YTiAl (I4/mmm, No. 139) was studied in DFT-r2SCAN, where its maximum on-site magnetic moment equals 0.83 μB, its saturation magnetic polarisation J_s equals 0.24 T, its absolute spin polarisation at the Fermi level equals 34 % and its energy change from FM to the most stable non-FM ordering equals 7 meV per magnetic atom.
Within DFT-HSE06, Gd₂Zr₂O₇ pyrochlore is found to have a maximum on-site magnetic moment of 6.87 μB, a saturation magnetic polarisation J_s of 0.00 T and an energy change from FM to the most stable non-FM ordering of -1 meV per magnetic atom.
Hf₄MoN₅ (I4/m, No. 87) was studied in DFT-r2SCAN (remark: the magnetic order is undecided), where its maximum on-site magnetic moment equals 0.33 μB, its saturation magnetic polarisation J_s equals 0.04 T, its absolute spin polarisation at the Fermi level equals 25 % and its energy change from FM to the most stable non-FM ordering equals 0.0 meV per magnetic atom.
La₁₂Ni₈O₂₇ (Cm, No. 8) was studied in r2SCAN+U, where its maximum on-site magnetic moment equals 1.62 μB, its saturation magnetic polarisation J_s equals 0.00 T and its energy change from FM to the most stable non-FM ordering equals -37 meV per magnetic atom.
Within DFT-r2SCAN, HfNbO₄ (I-4m2, No. 119) (remark: the magnetic order is undecided) is found to have a maximum on-site magnetic moment of 0.41 μB and a saturation magnetic polarisation J_s of 0.00 T.
CuIn3V4O16 (P2/m) was studied in r2SCAN+U, where its maximum on-site magnetic moment equals 1.03 μB, its saturation magnetic polarisation J_s equals 0.00 T and its energy change from FM to the most stable non-FM ordering equals -4 meV per magnetic atom.
Within DFT-HSE06, Ca3MnN3 (P63/m) is found to have a maximum on-site magnetic moment of 1.73 μB, a saturation magnetic polarisation J_s of 0.00 T and an energy change from FM to the most stable non-FM ordering of -16 meV per magnetic atom.
VSi2O6 (P-1) was studied in r2SCAN+U (remark: the magnetic order is undecided), where its maximum on-site magnetic moment equals 0.77 μB, its saturation magnetic polarisation J_s equals 0.11 T and its energy change from FM to the most stable non-FM ordering equals 0.0 meV per magnetic atom.
Within DFT-r2SCAN, Ni₂Pt₃ (P-1, No. 2) is found to have a maximum on-site magnetic moment of 1.11 μB, a saturation magnetic polarisation J_s of 0.00 T, an absolute spin polarisation at the Fermi level of 0.00 % and an energy change from FM to the most stable non-FM ordering of -5 meV per magnetic atom.
Within DFT-r2SCAN, YCoAl (Pnma) is found to have a maximum on-site magnetic moment of 1.33 μB, a saturation magnetic polarisation J_s of 0.00 T, an absolute spin polarisation at the Fermi level of 0.00 % and an energy change from FM to the most stable non-FM ordering of -85 meV per magnetic atom.
When CaCo3Ti4O12 (Im-3) is measured, the ordered moment is 3.76 μB (for Co, 1.6 K, neutron powder diffraction). CaCo3Ti4O12 (Im-3) was studied in r2SCAN+U (remark: the magnetic order is undecided), where its maximum on-site magnetic moment equals 2.56 μB, its saturation magnetic polarisation J_s equals 0.51 T and its energy change from FM to the most stable non-FM ordering equals 0.0 meV per magnetic atom.
Ti3Co4Ga (R-3m) was studied in DFT-r2SCAN, where its maximum on-site magnetic moment equals 1.29 μB, its saturation magnetic polarisation J_s equals 0.34 T, its absolute spin polarisation at the Fermi level equals 100 % and its energy change from FM to the most stable non-FM ordering equals 67 meV per magnetic atom.
ThNTe (P4/nmm, No. 129) was studied in DFT-r2SCAN, where its maximum on-site magnetic moment equals 0.32 μB, its saturation magnetic polarisation J_s equals 0.09 T, its absolute spin polarisation at the Fermi level equals 16 % and its energy change from FM to the most stable non-FM ordering equals 4 meV per magnetic atom.
Sr₄NiFe₃O₁₂ (Im-3m, No. 229) was studied in DFT-r2SCAN, where its maximum on-site magnetic moment equals 2.91 μB, its saturation magnetic polarisation J_s equals 0.63 T, its absolute spin polarisation at the Fermi level equals 98 % and its energy change from FM to the most stable non-FM ordering equals 89.8 meV per magnetic atom.
Mn₃Sb (P6₃/mmc, No. 194) was studied in DFT-r2SCAN, where its maximum on-site magnetic moment equals 3.79 μB, its saturation magnetic polarisation J_s equals 0.00 T, its absolute spin polarisation at the Fermi level equals 0.00 % and its energy change from FM to the most stable non-FM ordering equals -25 meV per magnetic atom.
CuCo2O3 (Immm) was studied in DFT-r2SCAN, where its maximum on-site magnetic moment equals 2.49 μB, its saturation magnetic polarisation J_s equals 0.00 T, its absolute spin polarisation at the Fermi level equals 0.00 % and its energy change from FM to the most stable non-FM ordering equals -20 meV per magnetic atom.
Within DFT-r2SCAN, FeRh₂Cu (Fm-3m, No. 225) is found to have a maximum on-site magnetic moment of 3.36 μB, a saturation magnetic polarisation J_s of 0.00 T, an absolute spin polarisation at the Fermi level of 0.00 % and an energy change from FM to the most stable non-FM ordering of -6 meV per magnetic atom.
Within DFT-r2SCAN, Lu₃O (P-3m1, No. 164) is found to have a maximum on-site magnetic moment of 0.24 μB, a saturation magnetic polarisation J_s of 0.00 T, an absolute spin polarisation at the Fermi level of 0.00 % and an energy change from FM to the most stable non-FM ordering of -11 meV per magnetic atom.
HfCo₂Ni₆Pt₁₉Ag₆Au₂ (P-3m1, No. 164) was studied in DFT-r2SCAN (remark: the magnetic order is undecided), where its maximum on-site magnetic moment equals 2.23 μB, its saturation magnetic polarisation J_s equals 0.00 T, its absolute spin polarisation at the Fermi level equals 0.00 % and its energy change from FM to the most stable non-FM ordering equals -2.2 meV per magnetic atom.
Within DFT-r2SCAN, CoZnB (Cmcm, No. 63) is found to have a maximum on-site magnetic moment of 0.83 μB, a saturation magnetic polarisation J_s of 0.34 T, an absolute spin polarisation at the Fermi level of 19 % and an energy change from FM to the most stable non-FM ordering of 32 meV per magnetic atom.
Within DFT-r2SCAN, SrLa8ThAl2N5 (P4/mmm) (remark: the magnetic order is undecided) is found to have a maximum on-site magnetic moment of 0.03 μB, a saturation magnetic polarisation J_s of 0.02 T and an absolute spin polarisation at the Fermi level of 1 %.
Within DFT-r2SCAN, MnTiN₂ (I4₁/amd, No. 141) is found to have a maximum on-site magnetic moment of 3.45 μB, a saturation magnetic polarisation J_s of 1.13 T, an absolute spin polarisation at the Fermi level of 13 % and an energy change from FM to the most stable non-FM ordering of 9 meV per magnetic atom.
Within r2SCAN+U, TiVSbO₆ (P-42₁m, No. 113) (remark: the magnetic order is undecided) is found to have a maximum on-site magnetic moment of 1.52 μB, a saturation magnetic polarisation J_s of 0.00 T and an energy change from FM to the most stable non-FM ordering of -1 meV per magnetic atom.
Within r2SCAN+rVV10, MnGeO₄ (Pnma, No. 62) is found to have a maximum on-site magnetic moment of 2.50 μB, a saturation magnetic polarisation J_s of 0.00 T and an energy change from FM to the most stable non-FM ordering of -1 meV per magnetic atom.
Experimentally, Co0.1Ni0.9 (alloy, fcc, Fm-3m) has a saturation moment per atom of 0.712 μB (298 K). Within DFT-r2SCAN, CoNi₉ (Cmc2₁, No. 36) is found to have a maximum on-site magnetic moment of 2.05 μB, a saturation magnetic polarisation J_s of 0.94 T, an absolute spin polarisation at the Fermi level of 74 % and an energy change from FM to the most stable non-FM ordering of 25 meV per magnetic atom.
Within DFT-r2SCAN, Mn₂GaO₆ (P4₂/mnm, No. 136) is found to have a maximum on-site magnetic moment of 2.27 μB, a saturation magnetic polarisation J_s of 0.00 T, an absolute spin polarisation at the Fermi level of 0.00 % and an energy change from FM to the most stable non-FM ordering of -10 meV per magnetic atom.
Within DFT-r2SCAN, MnSi₂ (P4/mmm, No. 123) is found to have a maximum on-site magnetic moment of 0.78 μB, a saturation magnetic polarisation J_s of 0.00 T, an absolute spin polarisation at the Fermi level of 0.00 % and an energy change from FM to the most stable non-FM ordering of -13 meV per magnetic atom.
Within r2SCAN+U, Fe₃CrO₆ (I-4m2, No. 119) is found to have a maximum on-site magnetic moment of 3.96 μB, a saturation magnetic polarisation J_s of 0.00 T and an energy change from FM to the most stable non-FM ordering of -198 meV per magnetic atom.
Within DFT-r2SCAN, Pa₃Co₂₀B₆ (Fm-3m, No. 225) is found to have a maximum on-site magnetic moment of 1.36 μB, a saturation magnetic polarisation J_s of 0.66 T and an absolute spin polarisation at the Fermi level of 75 %.
Pa₃As₄ (I-43d, No. 220) was studied in DFT-r2SCAN, where its maximum on-site magnetic moment equals 0.73 μB, its saturation magnetic polarisation J_s equals 0.21 T, its absolute spin polarisation at the Fermi level equals 87 % and its energy change from FM to the most stable non-FM ordering equals 6 meV per magnetic atom.
NbV₂S₄ (P2₁/m, No. 11) was studied in DFT-r2SCAN, where its maximum on-site magnetic moment equals 1.72 μB, its saturation magnetic polarisation J_s equals 0.00 T, its absolute spin polarisation at the Fermi level equals 0.00 % and its energy change from FM to the most stable non-FM ordering equals -125 meV per magnetic atom.
In the lab, Co0.5Pd0.5 (alloy, Fm-3m) shows an ordered moment of 1.97 μB (for Co, magnetic diffuse neutron scattering). In the lab, CoPd (Fm-3m) shows a saturation moment per atom of 1.16 μB (extrapolated to 0 K and infinite field, magnetic induction). CoPd (P4/nmm, No. 129) was studied in DFT-r2SCAN, where its maximum on-site magnetic moment equals 2.09 μB, its saturation magnetic polarisation J_s equals 1.00 T, its absolute spin polarisation at the Fermi level equals 57 % and its energy change from FM to the most stable non-FM ordering equals 17 meV per magnetic atom.